{"formula": "Cd4S3Se", "sg": "Cm", "case": "(010) surface, 6.4 Å film", "xc": "LDA", "electron affinity (EA) [eV]": 4.47}
{"formula": "InAlN2", "sg": "P3m1, trigonal", "case": "(11-20) face, 8.3 Å film", "xc": "PBE+D4", "electron affinity (EA) [eV]": 4.24}
{"formula": "ScHO2", "sg": "Cmc21", "case": "sheet, 1 layer", "xc": "rev-vdW-DF2", "electron affinity (EA) [eV]": 1.59}
{"formula": "HgZnTe2", "sg": "R3m, rhombohedral", "case": "(11-20) face, 6.8 Å film", "xc": "revPBE", "electron affinity (EA) [eV]": 3.78}
{"formula": "Pb4SSe3", "sg": "P4/mmm", "case": "(110) surface, 9.1 Å film", "xc": "PBEsol", "electron affinity (EA) [eV]": 3.75}
{"formula": "LiBeAs", "sg": "P4/nmm, tetragonal", "case": "(001) face, 18.2 Å film", "xc": "PBEsol+D3(BJ)", "electron affinity (EA) [eV]": 2.11}
{"formula": "CdSnP2", "sg": "P3m1", "case": "(11-20) surface, 8.3 Å film", "xc": "PBEsol", "electron affinity (EA) [eV]": 4.48, "experiment": "CdSnP2 (chalcopyrite, I-42d): electron affinity = 4.41 eV"}
{"formula": "α-lithium aluminum oxide", "case": "(11-20) face, 8.4 Å film", "xc": "PBE+D3(BJ)", "electron affinity (EA) [eV]": 2.23}
{"formula": "Sc2AlN3", "case": "thin (10-10)-oriented layer, about 8 Å thick ({211} on the underlying cubic axes), with Lu for the outermost Sc", "xc": "RPBE", "electron affinity (EA) [eV]": 2.74}
{"formula": "hafnia", "case": "thin (100)-oriented layer, about 8 Å thick", "xc": "r²SCAN", "electron affinity (EA) [eV]": 2.94}
{"formula": "palladium diarsenide", "sg": "Pa-3, cubic", "case": "(001) face, 6.0 Å film", "xc": "r²SCAN", "electron affinity (EA) [eV]": 4.82}
{"formula": "rhombohedral germanium selenide", "case": "two-dimensional (2D) nanosheet, 1 layer", "xc": "rev-vdW-DF2", "remark": "doubtful", "electron affinity (EA) [eV]": 3.96, "experiment": "GeSe (Pnma): electron affinity = 4.27 eV (ionisation energy less the band gap)"}
{"formula": "layered LiMoO2", "sg": "R-3m", "case": "(11-20) surface, 5.5 Å film", "xc": "PBEsol", "electron affinity (EA) [eV]": 3.00}
{"formula": "monoclinic indium germanate", "case": "(110) face, 5.3 Å film", "xc": "PBE", "electron affinity (EA) [eV]": 5.86}
{"formula": "lithium niobate", "case": "thin (0001)-oriented layer, about 9 Å thick, with K for the outermost Li", "xc": "PBE", "electron affinity (EA) [eV]": 0.50}
{"formula": "indium(III) bromide", "case": "two-dimensional (2D) nanosheet", "xc": "HSEsol", "electron affinity (EA) [eV]": 3.95}
{"formula": "WMoO6", "sg": "Pm, monoclinic", "case": "two-dimensional (2D) nanosheet, 1 layer", "xc": "rev-vdW-DF2", "remark": "doubtful", "electron affinity (EA) [eV]": 7.24}
{"formula": "Na3LiS4", "sg": "P-6m2, hexagonal", "case": "(11-20) face, 4.3 Å film", "xc": "vdW-DF", "electron affinity (EA) [eV]": 1.94}
{"formula": "SnGe", "sg": "P-3m1, trigonal", "case": "(10-10) face, 3.7 Å film, hydrogen-capped", "xc": "rev-vdW-DF2", "electron affinity (EA) [eV]": 3.82}
{"formula": "WMoS3Te", "sg": "Pmn21", "case": "sheet, 1 layer", "xc": "PBE+D3(BJ)", "remark": "doubtful", "electron affinity (EA) [eV]": 4.31}
{"formula": "NaSi2N3", "sg": "Cmc2_1, orthorhombic", "case": "(110) face, 9.5 Å film", "xc": "revTPSS", "electron affinity (EA) [eV]": 1.22}
{"formula": "Cs2HfS3", "sg": "P2_1/m, monoclinic", "case": "(010) face, 7.7 Å film", "xc": "PBEsol", "electron affinity (EA) [eV]": 1.86}
{"formula": "GaAl3As3Bi", "sg": "R3m, rhombohedral", "case": "(11-20) face, 10.3 Å film", "xc": "r²SCAN", "electron affinity (EA) [eV]": 4.23}
{"formula": "In2Al2N3P", "sg": "Cm, monoclinic", "case": "(010) face, 3.5 Å film", "xc": "RPBE+D3", "electron affinity (EA) [eV]": 3.29}